fluorite cadmium fluoride (No. 225) by PBE0 => elastic stiffness constant C33 183 GPa, elastic stiffness constant C44 20.2 GPa, elastic stiffness constant C66 20.2 GPa [experiment: C44 21.8 GPa]
beryllium aluminum silicate (No. 192) by r2SCAN+D4 => elastic stiffness constant C33 286 GPa, elastic stiffness constant C44 65.6 GPa, elastic stiffness constant C66 90.4 GPa [experiment: C33 283.4 GPa (hexagonal, single crystal, 298 K), C44 65.36 GPa (beryl, single crystal, 298 K), C66 97.25 GPa (beryl)]